First-principles data

Formula; Symmetry; System; experiment; Theory; Remark; Result
B1 aluminum nitride; -; -; AlN (wurtzite, P63mc): band gap = 6.2 eV (300 K, direct); HISS; -; "theoretical widest gap near the Fermi level 6.957 eV; theoretical gap between filled and empty levels 6.957 eV"
ScSCl; Pmmn; Ga substituting for Sc, 1 in 8; -; DD-RSH-CAM; -; "theoretical widest gap near the Fermi level 3.321 eV; theoretical gap between filled and empty levels 3.321 eV"
InAl4PAs4; Imm2; -; -; GGA-PBEsol; -; "theoretical widest gap near the Fermi level 1.214 eV; theoretical gap between filled and empty levels 1.214 eV"
Ca2CrTaO6; C2/m; neutral Cr-on-Ca antisite defect, periodic cell with 40 atoms; -; r²SCAN; not the ground state; "theoretical widest gap near the Fermi level 1.402 eV; theoretical gap between filled and empty levels 1.402 eV"
Fr4TiSe4; I-42m; -; -; r²SCAN; -; "theoretical widest gap near the Fermi level 2.435 eV; theoretical gap between filled and empty levels 2.435 eV"
berndtite (tin(IV) sulfide); P-3m1; Li on the Sn site, 1/9 substitution; SnS2 (P-3m1): band gap = 2.1 eV (n-type); HSE06+D3(BJ); doubtful: the moment doesn't fit the electron count, so bands are partly filled on this k-mesh; "theoretical widest gap near the Fermi level 1.331 eV; theoretical gap between filled and empty levels 0.000 eV; net spin moment of the cell 0.752 μB; largest spin moment on one atom 0.088 μB"
potassium indium tungstate; P-3m1; neutral He interstitial defect, periodic cell with 36 atoms; -; HSE; -; "theoretical widest gap near the Fermi level 6.368 eV; theoretical gap between filled and empty levels 6.368 eV"
Sc3In2GaN6; P-3m1; -; -; evGW0@PBEsol; -; "theoretical widest gap near the Fermi level 1.565 eV; theoretical gap between filled and empty levels 1.565 eV"
MnBiS2Br; C2/m; -; -; HSE; not the ground state; "theoretical widest gap near the Fermi level 2.150 eV; theoretical gap between filled and empty levels 2.150 eV; largest spin moment on one atom 4.606 μB"
MgAl2Se4; P-42m; -; -; B1WC; -; "theoretical widest gap near the Fermi level 2.998 eV; theoretical gap between filled and empty levels 2.998 eV"
Fr2Se3; Cc; neutral O interstitial, 30-atom cell; -; HSE; -; "theoretical widest gap near the Fermi level 1.766 eV; theoretical gap between filled and empty levels 1.766 eV"
BaSr2GaO4F; I4/mcm; Ge substituting for Ga, 1 in 4; -; HSE; -; "theoretical widest gap near the Fermi level 3.957 eV; theoretical gap between filled and empty levels 0.981 eV; net spin moment of the cell 0.999 μB; largest spin moment on one atom 0.198 μB"
Ge7S3Se4; Cm; -; -; DFT-LDA; -; "theoretical widest gap near the Fermi level 0.225 eV; theoretical gap between filled and empty levels 0.225 eV"
YAgS2; P212121; -; -; DFT-LDA; -; "theoretical widest gap near the Fermi level 1.433 eV; theoretical gap between filled and empty levels 1.433 eV"
Ca2LaFeO6; R-3; neutral Ca-on-La antisite, 40-atom cell; -; r²SCAN; not the ground state; "theoretical widest gap near the Fermi level 1.183 eV; theoretical gap between filled and empty levels 0.000 eV"
GaAl3Sb4; I-42m; Ge on the Al site (site 1 of 3), 1/12 substitution; -; HSE; -; "theoretical widest gap near the Fermi level 0.729 eV; theoretical gap between filled and empty levels 0.000 eV"
Ca5ZnO6; C2/m; -; -; HSE; -; "theoretical widest gap near the Fermi level 5.147 eV; theoretical gap between filled and empty levels 5.147 eV"
Sr2ZrTiO6; I4/m; neutral Ti-on-Sr antisite, 30-atom cell; -; HSEsol; -; "theoretical widest gap near the Fermi level 2.353 eV; theoretical gap between filled and empty levels 0.710 eV; net spin moment of the cell 2 μB; largest spin moment on one atom 0.915 μB"
CsBrF6; R-3m; Cl substituting for Br, 1 in 4; -; DFT-LDA; -; "theoretical widest gap near the Fermi level 3.396 eV; theoretical gap between filled and empty levels 3.396 eV"
TiGeO4; P21212; -; -; WC; -; "theoretical widest gap near the Fermi level 2.144 eV; theoretical gap between filled and empty levels 2.144 eV"
FrPbF3; R3c; -; -; DD-r2SCANH; -; "theoretical widest gap near the Fermi level 5.975 eV; theoretical gap between filled and empty levels 5.975 eV"
monoclinic zirconium dioxide; P21/c; -; band gap = 5.5 eV; DD-RSH-CAM; -; "theoretical widest gap near the Fermi level 6.304 eV; theoretical gap between filled and empty levels 6.304 eV"
Sr3Ga3Si2SbO14; P321; -; -; M06-2X; -; "theoretical widest gap near the Fermi level 8.641 eV; theoretical gap between filled and empty levels 8.641 eV"
CdZnSSe; P-4m2; -; Cd0.5Zn0.5S0.5Se0.5 (wurtzite, P63mc): band gap = 2.43 eV (film, 300 K, optical transmission); GW (G0W0@HSE06); -; "theoretical widest gap near the Fermi level 2.283 eV; theoretical gap between filled and empty levels 2.283 eV"
MgCdZn2Te4; R3m; Bi substituting for Te (next to 1 Cd and 3 Zn), 1 in 16; -; HSE; doubtful: the run may have ended in a false, metastable or unconverged electronic or spin state; "theoretical widest gap near the Fermi level 1.400 eV; net spin moment of the cell 0.000 μB; largest spin moment on one atom 0.000 μB"
BaBe2ZnB2O6F2; P-3; -; -; HSE; -; "theoretical widest gap near the Fermi level 7.143 eV; theoretical gap between filled and empty levels 7.143 eV"
In4Ga3AlN8; Cmm2; Si on the In site (site 3 of 3), 1/8 substitution; -; r²SCAN; -; "theoretical widest gap near the Fermi level 1.017 eV; theoretical gap between filled and empty levels 0.000 eV"
SnSi7C8; C2; Ge substituting for C (site 1 of 4), 1 in 24; -; DD-PBE0; -; "theoretical widest gap near the Fermi level 1.731 eV; theoretical gap between filled and empty levels 1.731 eV"
LiZrNiIn; F-43m; -; -; HSE; -; "theoretical widest gap near the Fermi level 0.828 eV; theoretical gap between filled and empty levels 0.828 eV"
K2AuSb; Cmcm; Cd on the Au site, 1/8 substitution; -; r²SCAN; -; "theoretical widest gap near the Fermi level 0.998 eV; theoretical gap between filled and empty levels 0.000 eV"
Cd2OS; Pnma; neutral Cd self-interstitial, periodic cell with 32 atoms; -; r²SCAN; -; "theoretical widest gap near the Fermi level 0.239 eV; theoretical gap between filled and empty levels 0.239 eV"
SrSnGeO5; C2/c; In on the Ge site, 1/4 substitution; -; sX-LDA; -; "theoretical widest gap near the Fermi level 1.828 eV; theoretical gap between filled and empty levels 1.073 eV; net spin moment of the cell 1 μB; largest spin moment on one atom 0.472 μB"